When GaAlB2P4 (Amm2) is calculated with HSE06 hybrid DFT, the V/N is 15.7 Å3/atom. We ran PET-OMat-S (machine-learned potential) on LaInAlGe2 (P3m1) and found that its elastic stiffness coefficient c44 is 38.36 GPa, its Poisson's ratio from the Hill-averaged bulk and shear moduli is 0.279, its polycrystalline longitudinal sound velocity is 4.050 km s⁻¹, its aggregate shear-wave velocity V_S is 2.243 km s⁻¹ and its θ_D from elastic constants is 254.7 K. When Sc2Se3 (R-3c) is calculated with DFT (PBEsol), the bulk modulus is 71 GPa. When CsRbIBr (Imm2) is calculated with r2SCAN meta-GGA, the relative permittivity ε_r (electronic contribution, averaged over directions) is 2.554 and the orientationally averaged refractive index in the long-wavelength limit is 1.598. We ran DFT (PBEsol) on SrPtCuZn (R3m) and found that its near-Fermi-level density of states (DOS, window half-width ≈ 0.2 eV) is 0.387 states/eV per atom and its average v_F is 6.140 10⁵ m/s. We ran r2SCAN meta-GGA on BeZnS2 (P-4m2) (ε_[001] = +1.5%, uniaxial) and found that its isotropic average of the lattice thermal conductivity tensor at 300 K is 26.65 W/(m·K), its κ_L (⊥ c, 300 K) is 29.92 W/(m·K), its κ_L,c(300 K) is 20.12 W/(m·K) and its isotopically pure lattice thermal conductivity κ_pure at 300 K, averaged over x, y and z is 29.16 W/(m·K). We ran r²SCAN+D4 on Cs2GaCl5 (I4mm) and found that its V/N is 33.9 Å3/atom. Experiment gives RbCuO2 (Cmcm) a volume of 19.50 Å³/atom (diffraction). When RbCuO2 (Cmcm) is calculated with r²SCAN+D3(BJ), the V/N is 18.9 Å3/atom. We ran HSE06 hybrid DFT on Na2NiO2 (P-3m1) and found that its theoretical bandgap energy is 0.00 eV. We ran DFT (PBEsol) on Pt3In2Te2 (R-3m) (remark: without LO-TO splitting) and found that its highest Γ-point phonon frequency is 211 cm⁻¹. When MgPt2In (Pmm2) is calculated with HSE06 hybrid DFT, the theoretical bandgap energy is 0.00 eV. We ran PET-OMat-S+D3(BJ) (machine-learned potential) on Rb3LuBr4Cl2 (P-1) and found that its Hill-averaged shear modulus G_H is 5.65 GPa, its aggregate Young's modulus Y (VRH) is 14.89 GPa, its ω_max(Γ) of the simulation cell is 252.5 cm⁻¹, its excess enthalpy over a mechanical mixture of R-3 Rb3LuCl6 and R-3 Rb3LuBr6 is -9.157 meV/atom, its Poisson's ratio from the Hill-averaged bulk and shear moduli is 0.319 and its polycrystalline longitudinal sound velocity is 2.389 km s⁻¹. When HfSnS2Te2 (P3m1) (ε_[11-20] = +1%, uniaxial) is calculated with MS-B86bl, the near-Fermi-level density of states (DOS, window half-width ≈ 0.2 eV) is 0.208 states/eV per atom. We ran HISS on NbRhBi (F-43m) and found that its near-Fermi-level density of states (DOS, window half-width ≈ 0.4 eV) is 0.541 states/eV per atom, its near-E_F spin polarization is 91.10 % and its max. atomic spin moment m_s is 0.926 μ_B. We ran HSE06 hybrid DFT on TiZnIn2 (P4/mmm) (in the ScZnIn2 lattice) (remark: doubtful) and found that its average v_F is 6.578 10⁵ m/s. When Si2CGe (P3m1) is calculated with HSEsol+SOC, the V/N is 14.9 Å3/atom. When Sr2ZnTe2F2 (P-4m2) is calculated with DFT (PBEsol), the Hill-averaged shear modulus G_H is 26.32 GPa, the aggregate Young's modulus Y (VRH) is 67.16 GPa, the elastic stiffness coefficient c11 is 101.1 GPa, the elastic stiffness coefficient c12 is 22.76 GPa and the elastic stiffness coefficient c13 is 36.41 GPa. When Sr3PbSe4 (P4/mmm) (+1% biaxial strain in the (001) plane, other dimensions held) is calculated with r2SCAN meta-GGA, the average distance from each atom to its closest neighbor is 3.121 angstrom, the minimum first-shell distance around Sr is 3.105 angstrom and the maximum first-shell Sr–neighbour separation r_max is 3.157 angstrom. Experimentally, unstrained CuInSe2 (chalcopyrite, I-42d) has a band gap of 0.98 eV. We ran r²SCAN0 on alpha-CuInSe2 ([110] axis strained by +1.6%, remaining dimensions unchanged) and found that its theoretical bandgap energy is 1.56 eV. We ran r²SCANh on HfGeO4 (I41/amd) and found that its theoretical minimum direct band gap is 5.923 eV. We ran HSE06 hybrid DFT on ScIr2Ga4 (R-3m) and found that its E_f is -0.75 eV/atom. When Ti2NbSi2 (P4/mbm) is calculated with rev-vdW-DF2, the E_f is -0.76 eV/atom. When wolframite-type NiMoO4 is calculated with DFT-LDA (remark: not the ground state), the net spin moment is 0.33 Bohr magnetons per atom. We ran HSE06 hybrid DFT on MgLi2SnTe4 (I-4) and found that its V/N is 32.9 Å3/atom. We ran HSE03 on HfZrNbTe6 (P3m1) (+1.6% (0001) biaxial strain, out-of-plane dimension fixed) and found that its theoretical bandgap energy is 0.00 eV. When Ti3Au (I4/mmm) is calculated with rev-vdW-DF2, the E_f is -0.25 eV/atom. We ran DFT-LDA on CdHg3Se4 (P-43m) (remark: doubtful: it includes the strain energy of another functional's geometry) and found that its excess enthalpy over a mechanical mixture of F-43m CdSe and F-43m HgSe is 3.153 meV/atom. We ran PET-OMAD-S+D3(BJ) (machine-learned potential) on MgCdHg2Te4 (P-42m) (remark: without LO-TO splitting) and found that its highest Γ-point phonon frequency is 257 cm⁻¹. We ran DFT (PBEsol) on Cd3S2Te (Imm2) and found that its V/N is 27.5 Å3/atom. When zinc-blende BeSe (F-43m) is calculated with r2SCAN meta-GGA, the isotropic average of the lattice thermal conductivity tensor at 300 K is 102.9 W/(m·K) and the isotopically pure lattice thermal conductivity κ_pure at 300 K, averaged over x, y and z is 246.4 W/(m·K). We ran r2SCAN meta-GGA on Al3PAs2 (Imm2) and found that its V/N is 22.0 Å3/atom. When RbLi2BN2 (I4/mmm) is calculated with HSEsol, the theoretical minimum direct band gap is 4.769 eV.